First-principles data

compound & symmetry & system & theory & remark & result & observed \\
\hline
MgInSiN3 & Cc & Al substituting for Si, 1 in 8 & HSE & doubtful: the run may have ended in a false, metastable or unconverged electronic or spin state & calculated widest gap near the Fermi level 3.132 eV; calculated gap between filled and empty levels 0.000 eV & - \\
Cu2 Mg1 S2 Se2 Si1 & Fmm2 & - & optPBE-vdW & - & calculated widest gap near the Fermi level 1.297 eV; calculated gap between filled and empty levels 1.297 eV & - \\
NiV2O6 & Amm2 & N substituting for O (2-fold site), 16.7% N & HSE & doubtful & calculated widest gap near the Fermi level 1.409 eV & - \\
Hf2ZrTiS8 & P3m1 & neutral S vacancy (site 6 of 8), 36-atom cell & r²SCAN+D3(BJ) & doubtful & calculated widest gap near the Fermi level 0.816 eV & - \\
S1 Se1 Te2 Zn4 & R3m & neutral S antisite on the Te site (S_Te) (site 1 of 2), 32-atom cell & GGA-PBEsol & - & calculated widest gap near the Fermi level 0.402 eV; calculated gap between filled and empty levels 0.402 eV & - \\
Al1 F6 Na3 & P2₁/c & substitutional Ge impurity at the Al site (Ge_Al), 1 in 4 & DD-r²SCANH & - & calculated widest gap near the Fermi level 6.639 eV; calculated gap between filled and empty levels 5.292 eV; net spin moment of the cell 1 μB; largest spin moment on one atom 0.337 μB & - \\
B1 Bi1 Ca1 S4 & P1̄ & - & HISS+SOC & - & calculated widest gap near the Fermi level 2.684 eV; calculated gap between filled and empty levels 2.684 eV & - \\
Al1 As8 Ga7 & Cm & - & HSE & - & calculated widest gap near the Fermi level 1.506 eV; calculated gap between filled and empty levels 1.506 eV & - \\
O5 Ta2 & Pmmn & substitutional Si impurity at the O site (Si_O) (site 1 of 3), 10% Si & GGA-PBEsol & - & calculated widest gap near the Fermi level 0.245 eV; calculated gap between filled and empty levels 0.000 eV & O5 Ta2 (phase not stated): band gap 4.0 eV (n-type) \\
Ca1 Cl6 Rb1 V1 & P312 & neutral Rb self-interstitial (Rbᵢ), 27-atom cell & HSE & doubtful & calculated widest gap near the Fermi level 2.929 eV & - \\
YSc4InN6 & P3m1 & - & HSE & - & calculated widest gap near the Fermi level 1.397 eV; calculated gap between filled and empty levels 1.397 eV & - \\
CsBe2I5 & C2 & - & HSE & - & calculated widest gap near the Fermi level 5.100 eV; calculated gap between filled and empty levels 5.100 eV & - \\
Cd6 Mg1 Te7 & Imm2 & - & HSE & - & calculated widest gap near the Fermi level 1.714 eV; calculated gap between filled and empty levels 1.714 eV & - \\
Cl6 Mn1 Rb2 & Fm3̄m & substitutional O impurity at the Cl site (O_Cl), 1 in 24 & r²SCAN & - & calculated widest gap near the Fermi level 0.876 eV; calculated gap between filled and empty levels 0.000 eV & - \\
B4 Ga3 P7 & I4̄m2 & - & HSE & - & calculated widest gap near the Fermi level 1.092 eV; calculated gap between filled and empty levels 1.092 eV & - \\
CsKIn2I4 & P2/m & neutral In vacancy (site 1 of 2), 32-atom cell & HSE & - & calculated widest gap near the Fermi level 2.789 eV; calculated gap between filled and empty levels 0.000 eV; net spin moment of the cell 1 μB; largest spin moment on one atom 0.078 μB & - \\
Ca1 Cl3 K1 & Cmcm & substitutional Bi impurity at the Ca site (Bi_Ca), 1 in 6 & HSE & - & calculated widest gap near the Fermi level 2.730 eV; calculated gap between filled and empty levels 1.732 eV; net spin moment of the cell 1 μB; largest spin moment on one atom 0.414 μB & - \\
Cd1 Mg3 Se6 Zn2 & Cm & substitutional P impurity at the Se site (P_Se) (site 2 of 6), 1 in 18 & HSE06+SOC & doubtful: a hybrid seldom loses a moment, so this one has probably kept a false state from its start & calculated widest gap near the Fermi level 1.719 eV; net spin moment of the cell 0.087 μB; largest spin moment on one atom 0.011 μB & - \\
Re2 S1 Se1 Te2 & - & substitutional Po impurity at the S site (Po_S) in a sheet, 1 in 6 & HISS & doubtful: the cell isn't fully relaxed & calculated widest gap near the Fermi level 1.865 eV; calculated gap between filled and empty levels 1.865 eV & - \\
Cd2 Se1 Te1 & Pmm2 & - & CAM-B3LYP & - & calculated widest gap near the Fermi level 3.642 eV; calculated gap between filled and empty levels 3.642 eV & - \\
O4 Rh1 Sc1 Zn1 & Imma & neutral Zn antisite on the Sc site (Zn_Sc), 28-atom cell & HSE & - & calculated widest gap near the Fermi level 2.408 eV; calculated gap between filled and empty levels 0.000 eV & - \\
Hf2 O8 Si1 Ti1 & I4̄m2 & substitutional Al impurity at the Si site (Al_Si), 1 in 4 & HSEsol & - & calculated widest gap near the Fermi level 4.748 eV; calculated gap between filled and empty levels 0.521 eV; net spin moment of the cell 1 μB; largest spin moment on one atom 0.187 μB & - \\
Al1 As2 In5 P4 & Pm & substitutional Cd impurity at the Al site (Cd_Al), 1 in 4 & MS1 & - & calculated widest gap near the Fermi level 0.910 eV; calculated gap between filled and empty levels 0.000 eV & - \\
chalcopyrite CdSiAs₂ & I4̄2d & - & rev-vdW-DF2 & - & calculated widest gap near the Fermi level 0.529 eV; calculated gap between filled and empty levels 0.529 eV & band gap 1.6 eV \\
C1 Mg1 N2 & P6₃/mmc & substitutional B impurity at the C site (B_C), 5.56% B & N12 & - & calculated widest gap near the Fermi level 3.774 eV; calculated gap between filled and empty levels 0.000 eV & - \\
Al1 As1 In1 P1 & I2₁2₁2₁ & substitutional S impurity at the As site (S_As), 1 in 10 & HSE & - & calculated widest gap near the Fermi level 1.967 eV; calculated gap between filled and empty levels 0.000 eV & - \\
Ba3 O5 Si1 & I4/mcm & substitutional Ti impurity at the Ba site (Ti_Ba) (8-fold site), 1 in 12 & HSE & - & calculated widest gap near the Fermi level 2.959 eV; calculated gap between filled and empty levels 1.492 eV & - \\
ferroelectric LiNbO3 & R3c & Zn substituting for Li, 1 in 8 & r²SCAN & - & calculated widest gap near the Fermi level 3.497 eV; calculated gap between filled and empty levels 0.000 eV & undoped LiNbO3 (R3c): band gap 4.19 eV (ultraviolet reflectivity) \\
C3 Ge1 Si3 Sn1 & C2 & neutral vacancy on the C sublattice (V_C) (site 4 of 4), 32-atom cell & HSE & - & calculated widest gap near the Fermi level 0.454 eV; calculated gap between filled and empty levels 0.454 eV & - \\
Ba1 Br1 Ca1 Sb1 & R3̄m & - & PBE0 & - & calculated widest gap near the Fermi level 3.343 eV; calculated gap between filled and empty levels 3.343 eV & - \\
Al3 Ga2 N5 & R3m & substitutional Si impurity at the Al site (Si_Al) (site 1 of 3), 1 in 21 & r²SCAN & - & calculated widest gap near the Fermi level 3.373 eV; calculated gap between filled and empty levels 0.000 eV & Al0.6Ga0.4N (alloy, wurtzite, P63mc): band gap 4.72 eV (film, 295 K, optical transmission) \\
Br6 K2 La1 Rb1 & R3 & - & HSE & - & calculated widest gap near the Fermi level 5.885 eV; calculated gap between filled and empty levels 5.885 eV & - \\